Calculated properties

crystal  symmetry  system  observed  method  remark  result
triclinic Zr3PTe14  P1, no. 1  close pair  -  r²SCAN+D3(BJ)  doubtful: the cells may differ in a second way, such as a distortion that only some of them made, so their differences needn't come from the stated change  pair binding energy (negative = bound) -0.367 eV
La2Pd4InSi3  P-4m2  Pt substituting for Pd (site 3 of 3), 1 in 16  -  DFT (PBEsol)  -  D(E) averaged from about 0.4 eV below to about 0.4 eV above E_F 0.568 states/eV per atom
Co3PtPd2  -  thin (100)-oriented layer, about 11 Å thick (on the ordered crystal's own axes)  -  hybrid DFT (HSE06)  -  magnetic moment per atom 1.2 μB per atom
tetragonal Nb5Mo4Ru  P4/mmm, no. 123  (1 1 0) surface, 9.0 Å film  -  hybrid DFT (HSE06)  -  E_vac − E_F 4.5 eV
hexagonal gadolinium oxide  -  -  Gd2O3 (Ia-3): band gap = 5.4 eV (at an unstated temperature)  B3LYP  -  calculated widest DOS gap near the Fermi level E_F 5.705 eV; calculated E_gap (HOMO-LUMO) 5.705 eV; largest local spin magnetic moment μ_spin 6.838 Bohr magnetons
cubic Ba2ScAsO6  Fm-3m, no. 225  substitutional F impurity at the O site, 1 in 24  -  DFT (r2SCAN)  -  cell length a 8.062 Å; ⟨d_NN⟩ (dopant site, 2-fold coordination) 2.193 Å; ΔV/V (per-atom volumes) 2.132 %
MgGa2Te4  I-42m  (101) surface, 16.1 Å film  -  HISS  -  calculated E_g^dir 2.042 eV
orthorhombic Sc3CP  Cmcm, no. 63  (1 1 0) surface, 13.3 Å film  -  PET-OMAD-S (machine-learned potential)  -  surface energy per unit area 1.7 J/m²
rhombohedral CdGa4Sb4S  R3m, no. 160  (11-20) surface, 6.4 Å film  -  hybrid DFT (HSE06)  -  calculated E_g^dir 1.066 eV
C54-titanium disilicide  -  substitutional Ag impurity at the Si site, 1 in 24  -  DFT (r2SCAN)  -  D(E) averaged from about 0.4 eV below to about 0.4 eV above E_F 0.410 states/eV per atom
tetragonal Sr2MnRh4Sb3  P-4m2, no. 115  -  -  MACE-MPA-0 (machine-learned potential)  not the ground state  bulk modulus 84 GPa
rhombohedral Mn3FeSi4  R3, no. 146  -  -  DFT (r2SCAN)  -  D(E) averaged from about 0.4 eV below to about 0.4 eV above E_F 0.415 states/eV per atom; near-E_F spin polarization -43.95 %; largest local spin magnetic moment μ_spin 2.177 Bohr magnetons
Ta2WMo6  -  (100) film, about 12 Å thick (on the ordered crystal's own axes), with Ti for the outermost Mo  -  hybrid DFT (HSE06)  -  calculated band-gap energy 0.0 eV
SnGe6  P-1  Si substituting for Sn, 1 in 4  -  DFT (r2SCAN)  doubtful: it includes the strain energy of another functional's geometry  substitution energy -0.1 eV
rhombohedral Rh4NiSi2  R-3m, no. 166  (10-11) surface, 10.3 Å film  -  DFT (r2SCAN)  -  mean nearest-neighbour distance 2.395 Å; separation of the film's two opposite outermost atomic planes 9.357 Å; shortest interatomic distance d_min 2.348 Å
orthorhombic ordered AlSb0.75P0.25  Imma, no. 74  -  -  hybrid DFT (HSE06)  -  volume per atom 28 Å³/atom
tetragonal BeZn4S5  I-4m2, no. 119  -  -  mBEEF  -  calculated band-gap energy 3.5 eV
monoclinic Si5CGe4  Cm, no. 8  (0 1 0) surface, 7.5 Å film  -  DFT (PBEsol)  -  mean nearest-neighbour distance 2.174 Å; separation of the film's two opposite outermost atomic planes 6.776 Å; shortest interatomic distance d_min 1.822 Å
trigonal Hg5ZnS6  P3m1, no. 156  substitutional Cd impurity at the Hg site (site 2 of 5), 1 in 20  -  hybrid DFT (HSE06)  -  calculated widest DOS gap near the Fermi level E_F 0.704 eV; calculated E_gap (HOMO-LUMO) 0.704 eV
orthorhombic Zr2ZnIn  Pmmm, no. 47  (1 1 0) surface, 5.0 Å film  -  vdW-DF2  doubtful: it includes the strain energy of another functional's geometry  surface energy per unit area 1.0 J/m²
hexagonal TaSn2  P6_422, no. 181  (0001) surface, 9.8 Å film  -  DFT (r2SCAN)  -  D(E) averaged from about 0.2 eV below to about 0.2 eV above E_F 0.915 states/eV per atom
hexagonal zinc metatitanate  -  substitutional Na impurity at the Ti site, 1 in 8  -  optB86b-vdW  doubtful: it includes the strain energy of another functional's geometry  substitution energy 10.2 eV
tetragonal Mg3Ag7Ga2  I4/mmm, no. 139  neutral Mg vacancy (12-fold site), 24-atom cell, from the pure elements  -  DFT (r2SCAN)  -  formation enthalpy 1.5 eV
trigonal CaAlSiH  P3m1, no. 156  (11-20) surface, 4.1 Å film  -  TASK  -  calculated band-gap energy 0.9 eV